compound & symmetry & method & remark & formation energy [eV per atom] & measured \\
\hline
tetragonal NaInTe$_{2}$ & I4/mcm, #140 & PBE+D3 & - & -0.57 & - \\
hexagonal PrNi$_{5}$ & P6/mmm, #191 & r2SCAN+D3 & - & -0.21 & formation enthalpy -161 kJ/mol (298 K, aluminium solution calorimetry) \\
columbite-type MgNb$_{2}$O$_{6}$ & - & B3LYP & - & -3.04 & formation enthalpy -2576 kJ/mol (powder, DSC heat of reaction of MgO with Nb2O5) \\
orthorhombic Ba$_{4}$Ru$_{3}$O$_{10}$ & Cmce, #64 & optB88-vdW & - & -2.21 & - \\
CdCl2-type FeCl$_{2}$ & - & vdW-DF-cx & - & -0.85 & formation enthalpy -342 kJ/mol (298 K) \\
cubic Fe$_{3}$Al & Fm$\bar{3}$m, #225 & r2SCAN0 & - & -0.13 & formation enthalpy -78 kJ/mol (assessed experimental data) \\
alunite (KAl$_{3}$(SO$_{4}$)$_{2}$(OH)$_{6}$) & - & revTPSS & - & -1.79 & formation enthalpy -5169.8 kJ/mol (alunite, 298 K, synthetic, almost stoichiometric) \\
α-alane (AlH$_{3}$) & - & PBEsol & - & -0.03 & formation enthalpy -9.899 kJ/mol (powder, DSC) \\
C16 Zr$_{2}$Ni & - & r2SCANh & - & -0.28 & formation enthalpy -0.323 eV per atom (by direct synthesis calorimetry) \\
tetragonal Ag$_{3}$CuS$_{2}$ & I4$_{1}$/amd, #141 & revPBE+D3 & - & -0.04 & - \\
orthorhombic Os$_{2}$Si$_{3}$ & Pbcn, #60 & LAK & - & -0.38 & formation enthalpy -49.5 kcal/mol, or -0.429 eV/atom (298 K) \\
trigonal RbFeMo$_{2}$O$_{8}$ & P$\bar{3}$m1, #164 & PBE0 & - & -2.00 & - \\
antifluorite Na$_{2}$S & Fm$\bar{3}$m, #225 & revPBE+D3 & - & -1.18 & formation enthalpy -389.1 kJ/mol (298 K) \\
gillespite I (BaFeSi$_{4}$O$_{10}$) & - & revPBE & - & -2.48 & - \\
cubic AuIn$_{2}$ & Fm$\bar{3}$m, #225 & r2SCAN0 & - & -0.34 & formation enthalpy -18 kcal/mol (298.15 K) \\
rock-salt UN & - & revPBE+D3 & - & -1.26 & formation enthalpy -294.6 kJ/mol (298 K) \\
fluorite-type LuH2 & Fm-3m & MS2 & - & -0.76 & formation enthalpy -208 kJ/mol \\
Heusler Ni2VSn & Fm-3m & PET-OMATPES (a learned potential that was trained on r2SCAN), at its own relaxed structure and not DFT's & - & -0.12 & - \\
FeB-type LaSi & - & PBE0 & - & -0.84 & formation enthalpy -130 kJ/mol (298 K) \\
KNO$_{3}$ phase II & - & PBE0 & - & -0.98 & formation enthalpy -494.5 kJ/mol (niter, 298 K) \\
3C-SiC & F$\bar{4}$3m, #216 & r2SCAN+D4 & - & -0.33 & formation enthalpy -65 kJ/mol (β, cubic, 298 K) \\
hexagonal InGaO$_{3}$ & P6$_{3}$/mmc, #194 & HSEsol & - & -1.89 & - \\
orthorhombic Ni$_{2}$Si & Pnma, #62 & r2SCANh & - & -0.55 & formation enthalpy -132 kJ/mol (anti-PbCl2 type, low-temperature form, 298 K) \\
orthorhombic CsSnI$_{3}$ & Pnma, #62 & PBEsol & it relaxed far from the starting structure & -0.94 & - \\